{"formula": "C", "sg": "Fd-3m", "case": "+1% biaxial strain in the (111) plane, other dimensions held", "xc": "GW (G0W0@PBE)", "theoretical min. direct gap [eV]": 7.256, "measured": "unstrained C (diamond, Fd-3m): smallest direct gap 7.4 eV (298 K)"}
{"formula": "Ba2ZrSnO6", "sg": "P4/mmm", "xc": "SevenNet-l3i5+D3(BJ) (machine-learned potential)", "lowest optical phonon frequency at Γ (imaginary shown as negative) [cm⁻¹]": 83.24}
{"formula": "C1 Ge3 Si4", "sg": "Amm2, no. 38", "case": "uniaxial [010] strain of -1.6%", "xc": "PBE+D3(BJ)", "remark": "doubtful", "mean density of states in a window of roughly ±0.2 eV centred on E_F [states/eV per atom]": 0.108}
{"formula": "Ba2ZrTiO6", "sg": "P4/mmm", "xc": "PBEsol", "formation energy from the elements [eV atom⁻¹]": -3.27}
{"formula": "cubic SrTiO3", "sg": "Pm-3m", "case": "+2% uniaxial strain along [001], other dimensions held", "xc": "rigid-ion Morse (force field)", "strain energy [meV atom⁻¹]": 3.583, "σ (uniaxial, tension positive) [GPa]": 4.598}
{"formula": "Ge3 Si1", "sg": "P3m1, no. 156", "case": "[0001], [11-20] shear strain component = +4.5%", "xc": "PBEsol", "remark": "without LO-TO splitting", "ω_max(Γ) [cm⁻¹]": 395}
{"formula": "intermetallic Pt2IrAg", "sg": "C2/m, no. 12", "xc": "LDA", "mean density of states in a window of roughly ±0.2 eV centred on E_F [states/eV per atom]": 1.357, "average electron speed at the Fermi level [10⁵ m/s]": 2.754}
{"formula": "ZrVS4 (zirconium vanadium sulfide)", "sg": "P-3m1, no. 164", "case": "biaxially strained by +1% in the (0001) plane", "xc": "HSE06", "magnetic moment [μB per atom]": 0.17}
{"formula": "GeSb4S4", "sg": "P-3m1", "xc": "PET-OMat-S (machine-learned potential)", "remark": "doubtful: it includes the strain energy of another functional's geometry", "formation energy from the elements [eV atom⁻¹]": -0.12}
{"formula": "BaSrZr2O6 (barium strontium zirconium oxide)", "sg": "Amm2, no. 38", "xc": "SevenNet-l3i5+D3(BJ) (machine-learned potential)", "remark": "without LO-TO splitting", "ω_max(Γ) [cm⁻¹]": 746}
{"formula": "InGa3AlSb5 (indium gallium aluminum antimonide)", "sg": "Imm2, no. 44", "xc": "PBE+D4", "remark": "doubtful: the gap is so narrow that the bands may be crossed or inverted", "theoretical min. direct gap [eV]": 0.076}
{"formula": "rock salt TiN", "sg": "Fm-3m, no. 225", "xc": "PBEsol", "average volume per atom [Å^3/atom]": 9.3, "measured": "volume 9.49 Å³/atom (diffraction)"}
{"formula": "LiMnPO4", "sg": "P-421m", "xc": "LAK", "remark": "not the ground state", "magnetic moment [μB per atom]": 0.71}
{"formula": "GeSiS2Se2", "sg": "C2", "case": "C2 order with 50% unlike pairs", "xc": "LDA", "formation energy from the elements [eV atom⁻¹]": -0.43}
{"formula": "B31 NiSi", "xc": "PBEsol", "mean density of states in a window of roughly ±0.2 eV centred on E_F [states/eV per atom]": 0.244}
{"formula": "In5AlN3As3", "sg": "Cm", "case": "+2.25% uniaxial strain along [010], other dimensions held", "xc": "PBE", "average nearest-neighbor distance [Å]": 2.242, "shortest Al–X distance (X in the first shell) [Å]": 1.905, "maximum first-shell bond length around aluminum [Å]": 1.936}
{"formula": "Hg1 Pb1 S1 Se1", "sg": "R3m, no. 160", "xc": "PBEsol", "electron effective mass [m0]": 0.22}
{"formula": "HfTiTaN3", "sg": "P-3m1", "case": "+1.5% biaxial strain in the (0001) plane, other dimensions held", "xc": "LDA", "mean density of states in a window of roughly ±0.4 eV centred on E_F [states/eV per atom]": 0.393, "average of the two in-plane principal stresses (tension taken as positive) [GPa]": 10.12}
{"formula": "Co1 Ge1 Ni7 Si3", "sg": "Pm, no. 6", "case": "uniaxial [001] strain of +1.2%", "xc": "PBEsol", "mean density of states in a window of roughly ±0.4 eV centred on E_F [states/eV per atom]": 0.443, "strain energy [meV atom⁻¹]": 1.110, "σ (uniaxial, tension positive) [GPa]": 2.710}
{"formula": "PbO", "case": "sheet, +2% uniaxial strain along a shortest lattice vector, other dimensions held", "xc": "r2SCAN", "E_vac − E_VBM [eV]": 5.08}
{"formula": "intermetallic PdAuSn8", "sg": "C222, no. 21", "case": "biaxially strained by +1.5% in the (001) plane", "xc": "LDA (VWN)", "remark": "doubtful", "mean density of states in a window of roughly ±0.2 eV centred on E_F [states/eV per atom]": 0.444}
{"formula": "HfNbO4 (hafnium niobium oxide)", "sg": "P-4m2, no. 115", "case": "uniaxial ε_[100] = +1.5%, ε_⊥ = 0", "xc": "r2SCAN", "mean density of states in a window of roughly ±0.2 eV centred on E_F [states/eV per atom]": 0.659}
{"formula": "In3Ga2AlAs6 (indium gallium aluminum arsenide)", "sg": "P-4m2, no. 115", "case": "uniaxial [100] strain of +3.6%", "xc": "PET-OMAD-S+D3(BJ) (machine-learned potential)", "strain energy [meV atom⁻¹]": 7.665, "σ (uniaxial, tension positive) [GPa]": 2.700}
{"formula": "GeBiSbTe4", "case": "sheet, +3% uniaxial strain along a shortest lattice vector, other dimensions held", "xc": "r2SCAN", "remark": "doubtful: the k-points may have missed a band edge, or a crossing of bands", "electron affinity χ [eV]": 4.45}